First-principles data

Calculations on Cs2Ag2TiS4 (space group P42/mcm) with HSE06 yield a calculated energy band gap of 2.3 eV. As measured, it has an optical gap of 2.44 eV (at an unstated temperature, from optical measurements). With B3LYP, we obtain for B20 CoSi a calculated energy band gap of 0.6 eV. With PBE+rVV10L, we obtain for WMo3S2Se6 (space group P3m1) a calculated energy band gap of 0.5 eV. Calculations on a sheet of HfSnS2Se2 (-1.6% biaxial strain in its plane) with PW91 yield a calculated energy band gap of 0.0 eV. With WC+SOC, we obtain for β-PbF₂ a calculated energy band gap of 4.2 eV. Experiment gives it a band gap of 5.84 eV (298 K, reflectance). With GW (G0W0@PBE), we obtain for perovskite-type NbRbO₃ (space group Amm2) a calculated energy band gap of 3.5 eV. Calculations on trigonal NbSiC₂ (space group P3m1) (uniaxial strain ∥ [1-100]: +1.5%) with r2SCAN yield a calculated energy band gap of 0.0 eV. With HSE06@PBE, we obtain for orthorhombic Sr₃PSb (space group Pmm2) a calculated energy band gap of 0.8 eV.